Simulation summary

[r2SCAN+rVV10] FNiSe₅Si₂ [Cmmm]: calculated Eg = 0.0 eV
[r2SCAN] B₃CoFe₃ [Pmc2₁]: formation enthalpy = -0.2 eV atom⁻¹
[r2SCAN+U] FeO₁₀TaY₄ [Pm]: energy gain ΔE of the spin-spiral (SS) state vs. the lowest collinear state = 0.5 meV per magnetic atom, magnitude of the spin-spiral wave vector q = 134 ° per nm, spin-spiral wavelength λ = 27 Å, deviation from collinearity of the nearest mutually rotated spins in the spin spiral = 25 °
[r2SCAN+U+rVV10] N₂O₇V [P1]: mass per unit volume = 2.34 g cm⁻³, E_hull (compound itself excluded from the hull) = 50 meV per atom
[GW (G₀W₀@r2SCAN)] chalcopyrite ZnGeSb2 [I-42d], start: r²SCAN: calculated Eg = 0.5 eV
[r2SCAN] PdPtAl4 [P4/mmm]: G-modulus = 41 GPa, Young's modulus of elasticity = 112 GPa
[r2SCAN] GeW [P4/nmm]: average volume per atom = 15 A^3/atom
[HSE06] polar orthorhombic HfO₂ [Pca2₁]: calculated smallest direct band-gap energy Eg,dir = 6.33 eV [measured: HfO2 (monoclinic, P21/c): smallest direct gap 5.61 eV (powder, 300 K, diffuse reflectance)]